According to r2SCAN, Mg3Zn3SSe5 (No. 8) (+1.5% biaxial strain parallel to (001)) has a calculated band gap of 2.13 eV.
At the LDA level, intermetallic Mn3Pt (No. 194) (+3% uniaxial deformation along [1-100]) shows an average transverse strain of -0.745 %.
According to PBEsol, CuAlAs2P2 (No. 5) (-0.5% biaxial strain parallel to (001)) has a volume of 18.4 A^3/atom.
At the PET-MAD-S 1.6 (machine-learned potential) level, CdZnO2 (R3m) (+3% biaxial strain in the (10-10) plane, other dimensions held) shows a total energy per atom referenced to zero strain of 20.98 meV atom⁻¹ and an average in-plane normal stress (+ tensile, − compressive) of 7.543 GPa.
At the PBEsol level, TiBiLa2O6 (titanium bismuth lanthanum oxide) (No. 146) (remark: doubtful) shows a directional harmonic mean hole mass ⟨1/mh*⟩⁻¹ of 3.010 mₑ.
At the PBEsol+D3(BJ)+U level, ZnCdTe2 (zinc cadmium telluride) (No. 115) (+3.6% biaxial strain parallel to (001)) shows a frequency of the lowest Γ-point optical mode (negative values denote imaginary frequencies) of 40.33 cm⁻¹.
According to PBE, ScCu2AlO4 (scandium copper aluminum oxide) (No. 164) has a static k value of 11.7.
At the PBEsol level, intermetallic TiFePt3Ni3 (No. 115) shows a density of states within about 0.2 eV of the Fermi energy of 0.558 states/eV per atom, a spin polarization P close to the Fermi level of -63.12 % and a largest single-site spin moment (m_max) of 3.176 Bohr magnetons.
In the lab, CdTe (P63mc) shows a band gap of 1.47 eV (film, UV-Vis absorption). According to WC, hexagonal CdTe has a calculated smallest direct gap of 0.651 eV.
At the PBEsol level, Cu2CdSnO4 (P-3m1) (-3% uniaxial strain along [1-100]) shows a volume of 14.3 A^3/atom.
At the PBE+D3(BJ) level, PbSiP2 (No. 160) (constrained to the PbSiAs2 lattice) shows an avg. NN distance rNN of 2.371 Å and an average P-site bond length (first coordination sphere) of 2.357 Å.
According to r2SCAN, intermetallic PtCuAl3 (No. 156) has a volume of 15.4 A^3/atom.
As measured, Tl (P63/mmc) has a volume of 28.57 Å³/atom (297 K, diffraction). At the r2SCAN level, Tl (P63/mmc) shows a volume of 30.0 A^3/atom.
At the PBE level, a 2D slab of WMoO6 (tungsten molybdenum oxide) (-1% in-plane biaxial strain) shows a total energy per atom referenced to zero strain of 3.470 meV atom⁻¹ and a mean normal membrane stress (tension positive) of -2.781 N/m.
According to r2SCAN, SnSSe (No. 8) (ordering with Cm symmetry, 42% of pairs unlike) (remark: doubtful: it includes the strain energy of another functional's geometry) has a ΔE relative to the Cm ordered structure (50% unlike pairs) of 0.307 meV atom⁻¹.
At the HSE06 level, a sheet of MnBr2 (remark: not the ground state) shows a valence band maximum below the vacuum level of 7.27 eV.
According to PBE, cubic CaZrO3 (at 4.5 GPa) has an electron band mass of 0.50 mₑ.
At the rVV10 level, Ge2Ga2Te5 (No. 164) shows a density of states within about 0.2 eV of the Fermi energy of 0.440 states/eV per atom.
According to Tersoff (force field), 6H-SiC (No. 186) (-1.2% biaxial strain parallel to (11-20)) has a total energy per atom referenced to zero strain of 5.174 meV atom⁻¹ and an average in-plane normal stress (+ tensile, − compressive) of -6.784 GPa.
According to r2SCAN+rVV10, Sn2AsBr (No. 38) (remark: doubtful) has a density of states within about 0.2 eV of the Fermi energy of 0.085 states/eV per atom.
At the HSE06@PBE level, a 2D slab of In2BiSbSe3Te3 (remark: doubtful) shows an electron affinity of 4.89 eV.
At the PBE+D3(BJ) level, LaVAs2Cl2 (No. 6) shows a mass per unit volume of 4.691 g/cm³, an avg. NN distance rNN of 2.505 Å, a unit-cell parameter a of 5.645 Å, a lattice parameter b of 3.754 Å, a unit-cell parameter c of 6.879 Å and a conventional unit cell angle β of 94.61 degrees.
At the r2SCAN level, intermetallic RuIr (No. 123) shows a volume of 13.9 A^3/atom.
According to PBE, CsS2O6 (Fd-3m) (remark: without LO-TO splitting) has a highest Γ-point phonon frequency of 716 cm⁻¹.